Calculated properties

r2SCAN gives Al3BC (P3m1) a formation energy of 0.1 eV/atom. r²SCAN+rVV10 gives the (02-21) surface of NbTeI (R3m) (remark: may be polar) a surface energy of 0.4 J/m2. HSE06 predicts that rhombohedral Ga2S3 (gallium sulfide) (R-3m) has a mean mass of the heavier carrier in HSE06 of 0.76 mₑ. r2SCAN predicts that triclinic Ca2Sc4O7 (calcium scandium oxide) (P-1) has a shear modulus of 91 GPa and a Young's modulus of 225 GPa. When Ta2O5 (phase not stated) is measured, the refractive index is 2.24 (single crystal, at 514.5 nm). r²SCANh, of the electrons alone, at long wavelengths gives B-Ta2O5 (C2/c) a birefringence of 0.173 and a refractive index of 2.204. r2SCAN predicts that monoclinic Cs2YReN4 (cesium yttrium rhenium nitride) (P21/m) has a density of 5.79 g/cm³ and a cohesive energy of 4.91 eV/atom. r²SCAN+rVV10 gives rhombohedral Zn3InNS3 (R3m) a bulk modulus of 93 GPa. r²SCAN+rVV10 predicts that rhombohedral SnGeSeS (0001) (R3m) has a surface energy of 0.1 J/m2. r2SCAN gives trigonal Mg6Cr2S9 (magnesium chromium sulfide) (P-31m) a shear modulus of 53 GPa and a Young's modulus of 130 GPa. AMSET without the carriers' screening of phonons (r²SCAN's bands fitted to HSE06's, with spin-orbit coupling) gives tetragonal Cu2AuTaTe4 (copper gold tantalum telluride) (P-42m) (temperature: 600, bands: hse06, carriers: electrons, doping: 19) a mobility of electrons at 600 K by AMSET of 37 cm²/(V s), a mobility of electrons at 600 K by AMSET along the second-best axis of 43 cm²/(V s), a share of polar phonons in the pure crystal's scattering of electrons at 600 K of 83 %, a rate at which polar phonons scatter electrons in the pure crystal at 600 K of 32.8 per ps, a mobility with 10¹⁹ electrons per cm³ at 600 K by AMSET of 25 cm²/(V s) and a conductivity with 10¹⁹ electrons per cm³ at 600 K by AMSET of 40 S/cm. HSE06 predicts that bismuthinite (Bi2S3) (carriers: holes) has a least vertical distance from the holes' band to the next, near its edge, in HSE06 of 0.00 eV, a ratio of the heaviest to the lightest hole mass within the layers in HSE06 of 1.2 and a hole mass in the lightest direction within the layers in HSE06 of 1.15 mₑ. perturbation theory (r²SCAN) predicts that tetragonal BaZn2N2 (barium zinc nitride) (I41/amd) (temperature: 600, bands: hse06, carriers: holes, doping: 19) has an electronic permittivity, as AMSET was given it of 5.9. When NiS (R3m) is measured, the linear thermal expansion coefficient is 14.5 10⁻⁶/K (295 K). a learned potential, quasi-harmonic to first order, on a structure that the potential relaxed and DFT didn't predicts that cubic NiS (nickel sulfide) (Pm-3m) has a mean linear thermal expansion at 300 K by a learned potential of 9.8 10⁻⁶/K, a mean linear thermal expansion from 300 to 1000 K by a learned potential of 10.9 10⁻⁶/K, a mean Grüneisen parameter at 300 K by a learned potential of 1.19, a thermal pressure coefficient at 300 K by a learned potential of 3.00 MPa/K, a thermal expansion along a at 300 K by a learned potential of 9.8 10⁻⁶/K and a thermal expansion along b at 300 K by a learned potential of 9.8 10⁻⁶/K. r²SCAN+rVV10 gives rhombohedral Si6O9N2 (R-3c) a formation energy of -2.7 eV/atom. r²SCAN+rVV10 gives cubic La7Te8 (lanthanum telluride) (Fm-3m) a volume of 36 Å³/atom. r2SCAN predicts that Si3Te5Se (P21/c) has a density of 4.47 g/cm³ and a cohesive energy of 3.26 eV/atom. r²SCAN+rVV10 gives monoclinic Au2SbAsTe2 (Cc) (temperature: 300) a lattice thermal conductivity along c at 300 K by the Boltzmann equation in r2SCAN of 3.19 W/(m K). r2SCAN gives Aurivillius-phase SrBi2Ta2O9 (011) (Cmc21) a surface energy of 1.1 J/m2. r2SCAN predicts that tetragonal Cu4CdZnO8 (copper cadmium zinc oxide) (I-4m2) has a lattice thermal conductivity along a at 300 K by the Boltzmann equation in r2SCAN of 17.95 W/(m K), a lattice thermal conductivity along b at 300 K by the Boltzmann equation in r2SCAN of 17.95 W/(m K), a lattice thermal conductivity along c at 300 K by the Boltzmann equation in r2SCAN of 1.11 W/(m K), a free path beyond which half of the heat is carried at 300 K by the Boltzmann equation in r2SCAN of 25.0 nm, a mean lattice thermal conductivity with one isotope of each element at 300 K by the Boltzmann equation in r2SCAN of 12.64 W/(m K) and a share of the heat-carrying phonons' scattering that is by four-phonon collisions at 300 K by the Boltzmann equation in r2SCAN of 7.8 %. Boltzmann equation in PET-MAD, on a structure that the potential relaxed and DFT didn't predicts that rhombohedral YZnAsO (R-3m) (temperature: 300) has a share of the lattice thermal conductivity that is tunnelling between modes at 300 K by the Boltzmann equation in a learned potential of 3.46 %, a share of the heat-carrying phonons' scattering that is by four-phonon collisions at 300 K by the Boltzmann equation in a learned potential of 8.5 %, a free path beyond which half of the heat is carried at 300 K by the Boltzmann equation in a learned potential of 46.0 nm, a lattice thermal conductivity along a at 300 K by the Boltzmann equation in a learned potential of 6.00 W/(m K), a lattice thermal conductivity along b at 300 K by the Boltzmann equation in a learned potential of 6.00 W/(m K) and a lattice thermal conductivity along c at 300 K by the Boltzmann equation in a learned potential of 4.01 W/(m K). r2SCAN predicts that hexagonal BaMoO3 (barium molybdenum oxide) (P63/mmc) (remark: the magnetic order is undecided) has a largest atomic moment of 0.58 μB and a magnetisation of 0.00 T. r2SCAN predicts that orthorhombic RuBi2 intermetallic (Pnnm) has a magnetic moment of 0.0 μB/atom. r²SCAN+rVV10 gives cubic LiCaPtSb (lithium calcium platinum antimonide) (F-43m) a formation energy of -0.8 eV/atom. SCAN gives tetragonal BaLaIr2Si6 (barium lanthanum iridium silicide) (P4mm) a volume of 18 Å³/atom. r2SCAN predicts that rhombohedral CeCmO4 (R-3m) has a calculated band gap of 0.0 eV. r2SCAN predicts that CsCl-type ZrZn has a magnetic moment of 0.0 μB/atom. AMSET without the carriers' screening of phonons (r²SCAN's bands fitted to HSE06's, with spin-orbit coupling) gives orthorhombic Na2CuSb (sodium copper antimonide) (Cmcm) (temperature: 600, bands: hse06, carriers: holes, doping: 19) a mobility of holes at 600 K by AMSET of 24 cm²/(V s), a mobility of holes at 600 K by AMSET along the second-best axis of 31 cm²/(V s), a share of polar phonons in the pure crystal's scattering of holes at 600 K of 99 %, a rate at which polar phonons scatter holes in the pure crystal at 600 K of 127.9 per ps, a mobility with 10¹⁹ holes per cm³ at 600 K by AMSET of 22 cm²/(V s) and a conductivity with 10¹⁹ holes per cm³ at 600 K by AMSET of 34 S/cm. HSE06+D3 gives PTeI (R3m) an electronic permittivity of 17.57, a lowest optical vibration at Γ of 86 cm⁻¹ and a highest vibration at Γ, with the longitudinal shift of 345 cm⁻¹. r2SCAN gives the (010) surface of monoclinic Hg2WO4 (mercury tungsten oxide) (C2/c) (remark: perhaps lowered by a distortion) a surface energy of 0.4 J/m2. r2SCAN gives orthorhombic Nb6IrSi (niobium iridium silicide) (Pmna) a volume of 17 Å³/atom. HSE06 predicts that monoclinic NO2F (Cc) has a calculated band gap of 6.6 eV. r2SCAN gives monoclinic Pt6AsS11 (P2/m) a shear modulus of 28 GPa and a Young's modulus of 71 GPa.